Simulation summary

1. TiTaSi4 (space group P2/c), Zr substituting for Ti, 16.7% Zr: DFT-PBEsol unit cell dimension a 4.785 Å, lattice parameter b 8.591 Å, c-axis length 4.787 Å, average bond length at the dopant site (10 nearest neighbors) 2.728 Å, relative variation of the volume per atom 1.428 %
2. ordered CuGaS1.5Se0.5 (space group C2, #5): DFT-PBEsol unit cell dimension a 11.95 Å, lattice parameter b 5.370 Å, c-axis length 5.385 Å
3. NbMoS2Se2 (space group Pm, #6): rVV10 enthalpy of formation -0.9 eV/atom
4. CuBiOTe (space group P4/nmm, #129): DFT-PBEsol average volume per atom 19 Å^3/atom
5. NbS2Br2 (space group C2/m): PBE+D3(BJ) average distance from S to the nearest atom 2.023 Å
6. Hf4NbC5 (110) (space group I4/mmm, #139), 9.1 Å thin film: PET-OMat-S (machine-learned potential) E_surf 1.6 J/m2
7. Al2NP (space group P-4m2), (100) surface, 16.0 Å film: DFT-r2SCAN E_surf 1.0 J/m2
8. orthorhombic MgGeN2 (100), 13.7 Å thin film: AM05 EA 3.1 eV
9. SrNi2As2 (101) (space group I4/mmm, #139), 11.4 Å thin film: DFT-PBEsol DOS near EF (about ±0.2 eV) 0.615 states/eV per atom
10. HfZr5N6 (space group P-6m2): optB88-vdW DOS near EF (about ±0.4 eV) 0.274 states/eV per atom
11. GaAlO3 (10-11) (space group R-3, #148), 8.1 Å thin film: DFT-PBE VBM depth below vacuum 7.2 eV
12. PbZr2SnO8 (space group Cmm2, #35): DFT-PBE (remark: doubtful: it includes the strain energy of another functional's geometry) enthalpy of formation -2.2 eV/atom
13. NbMoWReS8 (space group Pmm2, #25): r²SCAN+D3(BJ) mean separation ⟨d⟩ between molybdenum and its 6 closest neighbors 2.412 Å
14. ordered In0.6Ga0.4P (100) (space group I-4m2, #119), 8.2 Å thin film: DFT-PBE avg. NN distance rNN 2.458 Å, extent of the slab's atomic coordinates along the surface normal 6.780 Å, minimum atomic pair distance r_min 2.350 Å
15. Nb3Mo4 (space group C2/m), (110) surface, 13.1 Å film: DFT-PBE (remark: doubtful: it includes the strain energy of another functional's geometry) E_surf 2.8 J/m2
16. GeScInSe4 (space group I-4m2, #119): PET-OMAD-S (machine-learned potential) average volume per atom 23 Å^3/atom
17. Ca2N (11-20) (space group R-3m, #166), 5.4 Å thin film: DFT-r2SCAN DOS near EF (about ±0.2 eV) 0.579 states/eV per atom
18. InSb (110), 7.0 Å thin film: DFT-PBE E_surf 0.4 J/m2
19. ordered Mo0.5W0.5Se2 (space group P-6m2, #187), arsenic replacing selenium (next to 3 Mo), 1/16 substitution: PBE+D3(BJ) ΔE_sub 1.4 eV
20. ilmenite-type NiTiO3, indium replacing titanium, 1/8 substitution: AM05 theoretical largest spacing between adjacent energy levels near the Fermi level 0.363 eV, theoretical energy separation between the highest filled and lowest empty states 0.000 eV
21. ordered Al1.5Ga0.5O3 (space group Cm, #8), neutral aluminum monovacancy (site 2 of 3), supercell of 30 atoms: HSE06@PBE theoretical largest spacing between adjacent energy levels near the Fermi level 3.613 eV, theoretical energy separation between the highest filled and lowest empty states 0.896 eV, total spin magnetic moment of the cell 3 μB, maximum local spin moment 0.436 μB [measured: Al1.5Ga0.5O3 (alloy, R-3c): band gap 7.88 eV (film, XPS energy-loss onset)]
22. rutile IrO2, iron replacing iridium, 1/8 substitution: BLYP DOS near EF (about ±0.4 eV) 0.547 states/eV per atom, electron spin polarization in an energy window around EF 4.58 %, total spin magnetic moment of the cell 3.895 μB, maximum local spin moment 3.411 μB
23. Li2Mg (space group Cmcm): BLYP theoretical band gap 0.0 eV
24. SC16 GaAs (001), 7.1 Å thin film: DFT-PBE theoretical lowest direct band-gap energy E_dir 1.389 eV [measured: bulk GaAs (F-43m): band gap 1.42 eV (300 K, bulk)]
25. PdCoNi (space group P3m1, #156): optB88-vdW theoretical band gap 0.0 eV
26. KInTe2 (101) (space group I4/mcm, #140), 8.3 Å thin film: DFT-PBE VBM depth below vacuum 4.4 eV
27. Hf6C5 (space group C2/m, #12), neutral hafnium monovacancy (site 2 of 2), supercell of 33 atoms: DFT-r2SCAN average outward movement of the atoms coordinating the defect site 0.123 Å, max. displacement of host atoms 0.142 Å
28. hexagonal MoP: DFT-PBE (remark: doubtful: it includes the strain energy of another functional's geometry) enthalpy of formation -0.7 eV/atom
29. MoSTe (space group R3m, #160): HSEsol theoretical lowest direct band-gap energy E_dir 1.993 eV
30. B3N2P (11-20) (space group P3m1, #156), 6.9 Å thin film: DFT-PBE (remark: doubtful: it includes the strain energy of another functional's geometry) E_surf 0.5 J/m2
31. ordered HfTa1.5Nb1.5C4 (space group Cm, #8), oxygen replacing carbon (site 1 of 8), 6.25% O doping: rev-vdW-DF2 DOS near EF (about ±0.4 eV) 0.288 states/eV per atom
32. ordered K0.5Rb0.5Au (110) (space group Fm-3m, #225), 5.8 Å thin film: r²SCAN+rVV10 (remark: doubtful: it includes the strain energy of another functional's geometry) E_surf 0.3 J/m2